Computed values

Calculations on GaLaO3 (space group Imma) (+1.5% biaxial strain in the (010) plane) with PBEsol yield a longest distance from La to its first shell of neighbours of 2.502 Å and a strain normal to the (010) plane of -1.329 %. Calculations on Li2TaNbO6 (space group R3) (+0.8% uniaxial strain along [0001]) with PBE yield a hole mass (harmonic mean over directions) of 1.868 m_e, an energy relative to the unstrained cell of 0.365 meV/atom and a uniaxial stress, positive in tension of 1.593 GPa. Calculations on NbO4Ti (space group Cmmm) with PBE yield a density of 4.994 g/cm³, a mean distance to the nearest neighbour of 2.005 Å, a lattice constant a of 6.683 Å, a lattice constant b of 6.822 Å, a lattice constant c of 2.987 Å and a mean distance from the Nb site to its 6 nearest neighbours of 2.038 Å. With PBEsol, we obtain for Al2GaP2Sb (space group P3m1) a formation energy of -0.28 eV per atom. With PET-OMAD-S (machine-learned potential), we obtain for Ag2CuSn (space group Pmm2) (+1.5% shear strain between [001] and [100]) an energy relative to the unstrained cell of 0.436 meV/atom and a shear stress of 0.568 GPa. Calculations on InAlS3 (space group P63/mmc) with PBEsol yield a lattice constant a of 3.937 Å, a lattice constant c of 15.21 Å, a density of 3.872 g/cm³, a mean distance to the nearest neighbour of 2.415 Å, a shortest distance from S to its first shell of neighbours of 2.273 Å and a longest distance from S to its first shell of neighbours of 2.649 Å. Calculations on GaInO4Zn (space group R3m) (+2% biaxial strain in the (0001) plane, other dimensions held) with HSEsol yield a theoretical smallest direct gap of 2.724 eV. Experimentally, unstrained GaInO4Zn (R-3m) has a band gap of 3.27 eV (powder, optical gap). With PBEsol, we obtain for MoP (space group I4_1md) a density of states within about 0.2 eV of the Fermi level of 0.589 states/eV per atom, a mean Fermi velocity of 4.025 10⁵ m/s, a shear modulus (Hill average) of 120.7 GPa, a Young's modulus (Hill average) of 310.1 GPa, an elastic constant C11 of 406.4 GPa and an elastic constant C12 of 180.8 GPa. Calculations on Pb2LaTaO6 (space group P4/mmm) with MACE-MPA-0 (machine-learned potential) (remark: without LO-TO splitting) yield a highest zone-center phonon frequency of 796 cm⁻¹. Calculations on AuBr6InK2 (space group Fm-3m) with PET-OMAD-S (machine-learned potential) yield a volume of 31.7 Å³ per atom. With PBEsol, we obtain for As3Ga2In2N (space group Pm) (-0.5% biaxial strain in the (100) plane) an energy relative to the unstrained cell of 0.517 meV/atom and a mean in-plane stress, positive in tension of -0.725 GPa. Calculations on CNNbW (space group R3m) with PBE yield a density of states within about 0.2 eV of the Fermi level of 0.363 states/eV per atom and a mean Fermi velocity of 6.092 10⁵ m/s. With PET-MAD-S 1.6+D3(BJ) (machine-learned potential), we obtain for SrF2 (space group Pmc21) a formation energy of -4.09 eV per atom. Experimentally, SrF2 (Fm-3m) has a formation enthalpy of -1215 kJ/mol (298 K). Calculations on AsCuHg (space group P4/nmm) (at 3 GPa) with PBE yield a volume of 18.3 Å³ per atom. Calculations on CoNiSi3V (space group R3m) with LDA (remark: doubtful: it includes the strain energy of another functional's geometry) yield a formation energy of -0.53 eV per atom. Calculations on PdAgSn8 (space group C222) with LDA (remark: doubtful: it includes the strain energy of another functional's geometry) yield a formation energy of -0.11 eV per atom.